Simulation summary

formula & space group & case & method & V/N [Å³ per atom] & experimental value \\
\hline
CuMnZr$_2$ & Immm & biaxial ε$_∥$ = -1.5%, (001) plane & DFT-PBEsol & 15.9 & - \\
Br$_4$Ge & I-42m & at 1.5 GPa & HSE06+D3 & 31.9 & Br4Ge (P21/c) at ambient pressure: volume = 34.68 Å³/atom (93 K, diffraction) \\
MoSiZr & Pnma & biaxial ε$_∥$ = +2%, (100) plane & DFT-PBEsol & 16.9 & - \\
RaAs2O6 & P-31m & +2.4% uniaxial strain along [1-100] & SOGGA & 14.1 & - \\